Computed values

When YPd2Al3 (P6/mmm) is calculated with r²SCAN-L, the DOS near E_F (about ±0.2 eV) is 0.425 states/eV per atom. Experimentally, Co0.75Mn0.25 (alloy, Fm-3m) has an ordered moment of 0.6 μB (for Co, average moment). When hexagonal Co3Mn (P63/mmc, hexagonal) is calculated with r²SCAN, the DOS near E_F (about ±0.2 eV) is 0.866 states/eV per atom, the spin polarization around the Fermi energy is -65.25 % and the largest on-site spin moment is 3.442 μ_B. We ran PBEsol on hexagonal Ag3Ni2Y3 (P-62m, hexagonal) ((0001)-plane biaxial strain: +2%, cell clamped out of plane) (remark: doubtful: the average over energy may be far from the value at the Fermi level itself, and can even change the other way) and found that its DOS near E_F (about ±0.2 eV) is 0.730 states/eV per atom. We ran HSE06 on beta-Nb2C (P-31m) (-3% uniaxial strain along [11-20]) and found that its DOS near E_F (about ±0.2 eV) is 0.307 states/eV per atom. When tetragonal FeW4 (I4/m, tetragonal) (in the unit cell of Cr4Fe) is calculated with r²SCAN-L, the DOS near E_F (about ±0.2 eV) is 0.688 states/eV per atom, the spin polarization around the Fermi energy is 14.86 % and the largest on-site spin moment is 1.275 μ_B. We ran r²SCAN on tetragonal MnKOSe (P4/nmm, tetragonal) (remark: not the ground state) and found that its DOS near E_F (about ±0.2 eV) is 0.477 states/eV per atom, its spin polarization around the Fermi energy is 98.30 % and its largest on-site spin moment is 4.110 μ_B. When tetragonal Nb2Ta5 (I4/mmm, tetragonal) ((001)-plane biaxial strain: -3%) is calculated with rMS-RPBEl (remark: doubtful: the k-mesh, or the interpolation on it, may be too coarse), the DOS near E_F (about ±0.2 eV) is 1.369 states/eV per atom. We ran r²SCAN on PdNiInSn (P4mm) (on the lattice of PdNiInBi) and found that its DOS near E_F (about ±0.2 eV) is 0.400 states/eV per atom and its mean Fermi speed is 6.632 10⁵ m/s. When tetragonal PdMoTiHf (P4mm, tetragonal) ((001)-plane biaxial strain: +3.6%, cell clamped out of plane) is calculated with SCAN, the DOS near E_F (about ±0.2 eV) is 0.687 states/eV per atom, the mean Fermi speed is 3.830 10⁵ m/s, the E_strain is 47.94 meV atom⁻¹ and the ⟨σ_∥⟩ (tension positive) is 11.72 GPa. When orthorhombic Al6NiRh3 (Amm2, orthorhombic) (at 8 GPa) is calculated with rev-vdW-DF2, the DOS near E_F (about ±0.2 eV) is 0.431 states/eV per atom. When orthorhombic Ni4Pt (Immm, orthorhombic) is calculated with PBEsol, the DOS near E_F (about ±0.2 eV) is 1.576 states/eV per atom, the spin polarization around the Fermi energy is -73.34 % and the largest on-site spin moment is 0.662 μ_B. We ran r²SCAN+rVV10 on In3S4 (C2/m) (on the lattice of Bi3S4) and found that its DOS near E_F (about ±0.2 eV) is 0.169 states/eV per atom. When tetragonal NpAsTe (P4/nmm, tetragonal) is calculated with r²SCAN+SOC, the DOS near E_F (about ±0.2 eV) is 0.931 states/eV per atom, the largest on-site spin moment is 3.441 μ_B and the maximum absolute m_orb over all atomic sites is 2.011 μ_B. We ran MS-B86bl on orthorhombic Cd4Pt (Ccce, orthorhombic) (in the unit cell of PtSn4) and found that its DOS near E_F (about ±0.2 eV) is 0.382 states/eV per atom. When rhombohedral Pb5Au2 (R-3m, rhombohedral) is calculated with PBEsol, the DOS near E_F (about ±0.2 eV) is 0.522 states/eV per atom, the Hill-averaged shear modulus G_H is 8.20 GPa, the E_Hill is 23.48 GPa, the elastic stiffness c11 is 66.36 GPa, the elastic stiffness c12 is 50.55 GPa and the elastic stiffness c13 is 53.54 GPa. When orthorhombic PtV2Ta6 (Immm, orthorhombic) is calculated with PBEsol, the DOS near E_F (about ±0.2 eV) is 0.821 states/eV per atom, the Hill-averaged shear modulus G_H is 77.23 GPa, the E_Hill is 207.5 GPa, the ν_VRH is 0.343, the v_L (polycrystal) is 4.551 km/s and the shear sound speed (polycrystalline) is 2.224 km/s.